Computed values

Formula, Symmetry, Case, Theory, Remark, Mean atomic volume [Å^3/atom], experiment
cubic ReMnSr2O6, "Fm-3m, #225", -, r²SCAN, doubtful, 12.4, -
MoNi5Al4, P4/mmm, +0.5% biaxial strain in the (001) plane, PBEsol, -, 12.0, -
monoclinic NbTaN, "Cm, #8", under biaxial strain of -0.75% in the (001) plane, r²SCAN, -, 13.3, -
tetragonal SnBeLi2Se4, "I-4, #82", 1.5 GPa, PBEsol, -, 22.0, -
Ba2CoCuN, P4/mmm, -, MACE-MPA-0 (machine-learned potential), -, 23.9, -
chalcopyrite GaCuSe2, -, -, HSE06, -, 22.1, "volume 21.76 Å³/atom (293 K, diffraction)"
triclinic NiRhVTa5, "P1, #1", "P1 chemical order, 50% hetero-pairs", PET-OMat-S (machine-learned potential), -, 16.3, -
triclinic C30H15IN9, "P1, #1", -, r²SCAN+D3(BJ), -, 11.9, "volume 12.37 Å³/atom (298 K, diffraction)"